When unstrained WN (P-6m2) is measured, the volume is 10.23 Å³/atom (diffraction). tungsten mononitride (WN) (Pm-3m, no. 221) (+1% biaxial strain in the (001) plane) was studied in MACE-MPA-0 (machine-learned potential), where its V/N equals 12.0 Å³/atom. Ni2PtMnN (P4/mmm, no. 123) was studied in HSE06, where its net magnetic moment μ equals 0.35 μB per atom. Within HSE06, In2B2P3Sb (R3m, no. 160) (remark: doubtful) is found to have a calculated direct band gap of 0.362 eV. BeMgSi2P4 (I-4, no. 82) was studied in HSE12, where its conduction-band effective mass equals 0.35 m_e. Within HSE06, Zn3CdSe2STe (Cm, no. 8) is found to have a calculated Eg of 1.79 eV. When unstrained HgS (cinnabar, P3121) is measured, the highest zone-centre phonon is 347.6 cm⁻¹ (powder, Raman spectroscopy). cinnabar (HgS) (P3221) (-1.6% biaxial strain in the (11-20) plane) was studied in rVV10 (remark: without LO-TO splitting), where its highest optical phonon frequency at Γ equals 311 cm-1. Within r²SCAN, TiSiC2 (R3m, no. 160) (+2% biaxial strain in the (0001) plane) is found to have a V/N of 12.0 Å³/atom. Ga5PAsSb3 (R3m, no. 160) (+1.5% uniaxial strain along [11-20], other dimensions held) was studied in r²SCAN (remark: without LO-TO splitting), where its highest optical phonon frequency at Γ equals 342 cm-1. TaWSe2Te2 (P3m1) (+0.5% biaxial strain in the (0001) plane) was studied in r²SCAN+rVV10 (remark: without LO-TO splitting), where its highest optical phonon frequency at Γ equals 271 cm-1. In experiments on unstrained BaTiO3 (P4mm), the band gap is 3.2 eV. tetragonal perovskite barium metatitanate (-1.6% biaxial strain in the (110) plane) was studied in HSE06, where its calculated Eg equals 3.27 eV. Within HSE06, yttrium selenide fluoride (YSeF) (P4/nmm, no. 129) is found to have a calculated Eg of 1.89 eV. barium hexafluorostannate (BaSnF6) (Fm-3m, no. 225) was studied in r²SCAN, where its V/N equals 23.7 Å³/atom. Within MGGAC, Ta2Nb2AsBi3 (Pmm2, no. 25) is found to have an electronic DOS in a window of about ±0.2 eV centered on the Fermi energy of 0.255 states/eV per atom. VHfI6 (P-31m, no. 162) was studied in PET-OMat-S+D3(BJ) (machine-learned potential) (remark: not the ground state), where its E_form equals -1.06 eV per atom. TiSi4C5 (I-4, no. 82) was studied in PBEsol, where its calculated direct band gap equals 1.867 eV. K3Br2ClF6 (C2/m) was studied in PBEsol, where its theoretical density equals 2.566 g/cm^3, its average nearest-neighbor distance ⟨dNN⟩ equals 2.119 Å, its a equals 7.452 Å, its unit cell dimension b equals 12.91 Å, its cell parameter along the c axis equals 5.916 Å and its lattice parameter β (conventional cell) equals 104.1 deg. TiTaGe (P-62m, no. 189) was studied in TM (remark: doubtful: it includes the strain energy of another functional's geometry), where its E_form equals -0.59 eV per atom. In3Pd2 (P-3m1, no. 164) was studied in HSE03, where its electronic DOS in a window of about ±0.2 eV centered on the Fermi energy equals 0.267 states/eV per atom. Measurements on Al0.2Ga0.8As (alloy, F-43m) find a band gap of 1.76 eV (film, low temperature, -400 mV bias, photocurrent onset). AlGa4As5 (Imm2, no. 44) was studied in r²SCAN0, where its calculated direct band gap equals 2.473 eV. Cu2Ni3Ba (P6/mmm, no. 191) was studied in LAK, where its calculated Eg equals 0.00 eV. In the lab, Bi2Te3 (R-3m) shows a smallest direct gap of 0.18 eV. Within RS-DDH, tellurobismuthite (dibismuth tritelluride) is found to have a calculated direct band gap of 0.640 eV. Na4Cl3Br (Pm-3m) was studied in r²SCAN+D3(BJ), where its calculated Eg equals 5.78 eV. Within r²SCAN, PbSnSi4C2Ge4 (Cm, no. 8) is found to have an electronic DOS in a window of about ±0.4 eV centered on the Fermi energy of 0.051 states/eV per atom and a mixing energy relative to SnSi2CGe2 and PbSi2CGe2 in the P3m1 structure of -1.899 meV/atom. InZn2YMg (I-4m2, no. 119) was studied in LDA, where its electronic DOS in a window of about ±0.2 eV centered on the Fermi energy equals 0.475 states/eV per atom.